| Crystal | Symmetry | Case | Theory | Remark | Result | experiment |
|---|---|---|---|---|---|---|
| V3Ag2GaO8 | C2/m | - | PBE+U | - | net magnetic moment 0.29 μB per atom | - |
| CoCuTe4 | P21/c | -1.5% biaxial strain in the (001) plane | PW91 | - | volume 22.3 Å³ per atom | - |
| D022 MoAl3 | - | - | PBE | - | lattice constant a 3.808 Å; lattice constant c 8.396 Å; density 4.827 g/cm³; mean distance to the nearest neighbour 2.692 Å | - |
| CdHgSSe | No. 156 | - | MACE-MPA-0 (machine-learned potential) | - | elastic constant C44 11.59 GPa; Poisson's ratio (Hill average) 0.357; longitudinal speed of sound in a polycrystal 3.168 km/s; transverse speed of sound in a polycrystal 1.496 km/s; elastic Debye temperature 163.8 K | - |
| InGaAl6N8 | No. 12 | - | MACE-MPA-0 (machine-learned potential) | - | bulk modulus 240 GPa | - |
| Sc3AlO6 | No. 146 | - | mBJ | doubtful | mean electron effective mass 3.04 electron masses | - |
| beta-Sn3N4 | - | - | PBE | - | elastic constant C44 33.29 GPa; Poisson's ratio (Hill average) 0.355; Vickers hardness (empirical estimate) 5.221 GPa; longitudinal speed of sound in a polycrystal 5.191 km/s; transverse speed of sound in a polycrystal 2.463 km/s; elastic Debye temperature 319.9 K | Sn3N4 (Fd-3m): Vickers hardness = 11 GPa (load 1 N) |
| InGa6Sb7 | No. 160 | - | PBE | - | formation energy -0.14 eV per atom | - |
| HfSi3O8 | C222 | - | PBEsol | without LO-TO splitting | highest zone-center phonon frequency 926 cm⁻¹ | - |
| gamma-InSe | R3m | -1% uniaxial strain along [11-20] | PET-MAD-S 1.6+D3(BJ) (machine-learned potential) | - | volume 29.1 Å³ per atom | - |
| Ga3AlPAs3 | No. 38 | +1.6% uniaxial strain along [010] | GLLB-SC | - | computed band gap 1.26 eV | - |
| KP2 | Fd-3m | - | TPSS | - | volume 20.6 Å³ per atom | - |
| PdPt3Ge2Si2 | No. 6 | -1.2% biaxial strain in the (001) plane | LDA | - | density of states within about 0.2 eV of the Fermi level 0.276 states/eV per atom | - |
| Gd4PtGa12 | No. 229 | - | PBE+U | - | volume 19.3 Å³ per atom | - |
| BaSrTi2O6 | No. 123 | at 12 GPa | LDA | doubtful | hole mass (harmonic mean over directions) 1.051 m_e | - |
| SnGeSi6 | No. 160 | at 2 GPa | GFN1-xTB (tight binding) | - | lowest optical phonon at the zone centre (negative if imaginary) 50.58 cm⁻¹ | - |
| Mn5CdS | No. 123 | on the lattice of Mn5CdSe | r2SCAN | - | density of states within about 0.4 eV of the Fermi level 0.665 states/eV per atom; largest spin moment on one atom 3.989 μB | - |
| Si3C5 | No. 215 | - | rSCAN | without LO-TO splitting | highest zone-center phonon frequency 917 cm⁻¹ | - |
| CsRbLiInCl6 | No. 216 | - | PBEsol | - | formation energy -1.72 eV per atom | - |
| SiO2 | P6222 | +1.2% biaxial strain in the (10-10) plane | Tersoff (force field) | - | energy relative to the unstrained cell 1.938 meV/atom; mean in-plane stress, positive in tension 1.813 GPa | - |
| CaCo2ZrO6 | No. 155 | at 4.5 GPa | MACE-MPA-0 (machine-learned potential) | - | volume 10.1 Å³ per atom | - |
| S | No. 221 | - | vdW-DF-C09 | - | volume 16.9 Å³ per atom | S (Fddd): volume = 26.15 Å³/atom (293 K, diffraction) |
| BaAl2TiO6 | No. 123 | - | BLYP | - | hole mass (harmonic mean over directions) 1.734 m_e | - |
| Al2BN3 | - | 2D slab | r2SCAN | without LO-TO splitting | highest zone-center phonon frequency 1140 cm⁻¹ | - |